formula; symmetry; functional; result; experiment
CsH2Na; P4/nmm, #129; HSE06; theoretical VBM–CBM gap 3.70 eV; -
Bi2CdO6; P-31m; r2SCAN+rVV10; E_f -1.02 eV atom⁻¹; -
Cl9Cs3Mo2; P-3m1, #164; r2SCAN+rVV10; volume per atom 28.2 Å³/atom; Cl9Cs3Mo2 (P63/mmc): volume = 29.07 Å³/atom (diffraction)
BPd7Tl; F-43m, #216; r²SCAN; volume per atom 14.9 Å³/atom; -